cubic UAuCu4 (F-43m), +2.4% uniaxial strain along [001] by MACE-MPA-0 (machine-learned potential) (remark: not the ground state) → average volume per atom 15 Å³/atom
cubic HfFe4Zr (F-43m), -2% uniaxial strain along [001] by DFT-LDA (remark: doubtful) → average volume per atom 13 Å³/atom
orthorhombic CePt (Cmcm), +2.4% uniaxial strain along [100] by PET-OMat-S (machine-learned potential) → average volume per atom 24 Å³/atom; vs expt.: unstrained CePt (Cmcm): volume = 23.78 Å³/atom (diffraction)
tetragonal In2BiP (P-4m2) by SCAN+rVV10 → average volume per atom 31 Å³/atom
cubic AgAu4Sn (F-43m) by DFT-LDA → average volume per atom 19 Å³/atom
V4MnMo3 (P4/mmm), P4/mmm order with 33% unlike pairs by DFT (PBEsol) → average volume per atom 13 Å³/atom
tetragonal Ag6InSb (I4/mmm) by OFR2 → average volume per atom 19 Å³/atom
orthorhombic TlPbI3 (Cmcm), +1.2% biaxial strain in the (001) plane by PET-MAD-S 1.6 (machine-learned potential) → average volume per atom 43 Å³/atom; vs expt.: unstrained TlPbI3 (Cmcm): volume = 40.81 Å³/atom (diffraction)
Al2GaP2As (I4mm) by DFT (PBEsol) → average volume per atom 17 Å³/atom
orthorhombic ZnTi2O4 (Cmcm) by SevenNet-0 (machine-learned potential) → average volume per atom 10 Å³/atom
orthorhombic Ga4InAs2Sb3 (Imm2) by SevenNet-0+D3(BJ) (machine-learned potential) → average volume per atom 27 Å³/atom
FeN3O3Br (P63mc) by HSE06+D3 → average volume per atom 18 Å³/atom